DFT results

Within HSEsol, zinc-blende PbTe is found to have a cell volume per atom of 46.7 Å3/atom. In experiments on PbTe (Fm-3m), the volume is 33.36 Å³/atom (120 K, diffraction).
Cr₁₁Si₂₄Sb [F222, No. 22] was studied in r2SCANh, where its cell volume per atom equals 12.0 Å3/atom.
Ce2Zn [I4/mmm] was studied in r²SCAN, where its cell volume per atom equals 27.9 Å3/atom.
chalcopyrite CuInSe₂ was studied in HSE06+D3, where its cell volume per atom equals 23.7 Å3/atom. Experiment gives it a volume of 24.24 Å³/atom (diffraction).
Within r²SCAN, Ag16Hg7TiSi8O32 [P1] is found to have a cell volume per atom of 14.2 Å3/atom.
Within r2SCAN+rVV10, Cd₃BeTe₄ [P-43m, No. 215] is found to have a cell volume per atom of 31.2 Å3/atom.
Within HSE06+D3, LiCuGa₂Te₄ [I-4, No. 82] is found to have a cell volume per atom of 26.9 Å3/atom.
Zr₃₅Ti₃₆FeAl₃₆ [R-3m, No. 166] (no spin) was studied in r²SCAN, where its cell volume per atom equals 18.4 Å3/atom.
Within r²SCAN, Pd₂Sn₃ [P6₃/mmc, No. 194] is found to have a cell volume per atom of 21.5 Å3/atom.
Within r²SCAN, Ta4FeP [P4/mcc] is found to have a cell volume per atom of 15.6 Å3/atom.
Fe2Co2Al [R-3m] was studied in r²SCAN, where its cell volume per atom equals 11.6 Å3/atom.
Within r²SCAN, AgIr₂S₄ [Fd-3m, No. 227] is found to have a cell volume per atom of 18.5 Å3/atom.
Within r2SCAN+rVV10, In₄Se₃S₂ [P3m1, No. 156] is found to have a cell volume per atom of 27.0 Å3/atom.
Au₂GeTe₂Se [Cmc2₁, No. 36] was studied in r2SCAN+rVV10, where its cell volume per atom equals 28.1 Å3/atom.
Within r²SCAN, SrCu₃Al₅ [Pnma, No. 62] is found to have a cell volume per atom of 16.8 Å3/atom.
Within r²SCAN, Ag₁₆Mg₇SnGe₈O₃₂ [I-4, No. 82] is found to have a cell volume per atom of 14.0 Å3/atom.
Within r2SCAN+rVV10, MgCdSi₂As₄ [I-4, No. 82] is found to have a cell volume per atom of 23.4 Å3/atom.
La₃AlGe [Pmc2₁, No. 26] was studied in PBEsol, where its cell volume per atom equals 28.5 Å3/atom.
Within HSEsol, Ag32HfZr7Se32 [I-42m] is found to have a cell volume per atom of 25.3 Å3/atom.
Within r²SCAN, Ba2Hf3O8 [C2/m] is found to have a cell volume per atom of 16.4 Å3/atom.
Within r²SCAN, Ba₂₄MnMo₇O₄₈ [P1, No. 1] is found to have a cell volume per atom of 16.1 Å3/atom.
Within r²SCAN, zinc-blende CoN (no spin) is found to have a cell volume per atom of 9.4 Å3/atom.
AlTe₈Se₇O₃₂ [P1, No. 1] was studied in r2SCANh, where its cell volume per atom equals 15.8 Å3/atom.
Within r²SCAN, Ti₄NbNi₄P₄ [I4/m, No. 87] is found to have a cell volume per atom of 12.9 Å3/atom.
Fe₃Pb₂ [R-3m, No. 166] was studied in r²SCAN, where its cell volume per atom equals 17.9 Å3/atom.
LiVN₂ [Pna2₁, No. 33] was studied in r²SCAN, where its cell volume per atom equals 11.2 Å3/atom.
K₂In₂B₂P₄O₁₆(OH)₂ [P-1, No. 2] was studied in r²SCAN, where its cell volume per atom equals 12.0 Å3/atom.
Within r2SCAN+rVV10, Sr(N₃)₂ [Fddd, No. 70] is found to have a cell volume per atom of 14.6 Å3/atom.
La₄SiTe₃ [I4/mmm, No. 139] was studied in r2SCAN+rVV10, where its cell volume per atom equals 33.0 Å3/atom.
Within r2SCAN+D4, Y₃ZnC₃ [P4/mmm, No. 123] is found to have a cell volume per atom of 16.6 Å3/atom.
Ca₃PdV₁₂O₃₂ [P-1, No. 2] was studied in HSE06, where its cell volume per atom equals 13.3 Å3/atom.
Within vdW-DF-cx, GeSb₂Se₄ [R3m, No. 160] is found to have a cell volume per atom of 25.2 Å3/atom.